DFT results

## Cd2ZnSe3 (space group I-4m2), (100) surface, 6.4 Å film
TPSS results
calculated smallest direct gap: 1.667 eV
lab value: bulk Cd2ZnSe3 (alloy, P63mc): band gap 1.99 eV (295 K, photoluminescence)

## PtSnS2Se2 (space group Pm), nanosheet, 2-layer
LDA results
calculated smallest direct gap: 1.000 eV

## monoclinic Cu2GeS3(010) surface, thickness t = 5.7 Å
r2SCAN+D3(BJ)-ATM results
remark: doubtful: the gap is so narrow that the bands may be crossed or inverted
calculated smallest direct gap: 0.613 eV
lab value: bulk Cu2GeS3 (Cc): band gap 1.59 eV (exciton photoluminescence)

## Mo2SSe3 (space group P21/m), sheet, 2 layers
HSE06@PBE results
calculated smallest direct gap: 1.795 eV

## B2O3 (space group R-3c), nanosheet, 2-layer
rev-vdW-DF2 results
calculated smallest direct gap: 5.474 eV

## MoSeTe (space group P-3m1), nanosheet, 2-layer
PBEsol results
calculated smallest direct gap: 1.213 eV

## ZnHg2STe2(010) surface (space group Imm2), thickness t = 8.8 Å
HSE06 results
calculated smallest direct gap: 1.284 eV

## NaC(110) surface (space group I41/acd), thickness t = 7.1 Å
LAK results
calculated smallest direct gap: 3.742 eV

## B1 RbF(001) surface, thickness t = 11.2 Å
PBEsol+D3(BJ) results
remark: doubtful
calculated smallest direct gap: 5.694 eV
lab value: bulk RbF (Fm-3m): band gap 10.4 eV

## ZnSeO4 (space group P2/c), (001) surface, 7.2 Å film
HSE06@PBE results
remark: doubtful: the cells may differ in a second way, such as a distortion that only some of them made, so their differences needn't come from the stated change
calculated smallest direct gap: 4.351 eV

## SiGeO4(110) surface (space group C2221), thickness t = 15.0 Å
HSE06 results
calculated smallest direct gap: 5.994 eV

## ZrO2(010) surface (space group Pnma), thickness t = 3.4 Å
PBE0@PBE results
calculated smallest direct gap: 7.192 eV
lab value: bulk ZrO2 (monoclinic, P21/c): smallest direct gap 5.3 eV (electron energy loss spectroscopy)

## Hf3ZrSe8 (space group P2/m), sheet, 1 layer
HSE06 results
calculated smallest direct gap: 1.165 eV

## CdZnS2 (space group R3m), (11-20) surface, 8.0 Å film
WC results
calculated smallest direct gap: 2.204 eV

## Ga2InAs3(010) surface (space group Imm2), thickness t = 18.3 Å
MS2 results
calculated smallest direct gap: 1.008 eV

## Al3Ga2P3As2(100) surface (space group Imm2), thickness t = 4.0 Å
LDA results
calculated smallest direct gap: 2.007 eV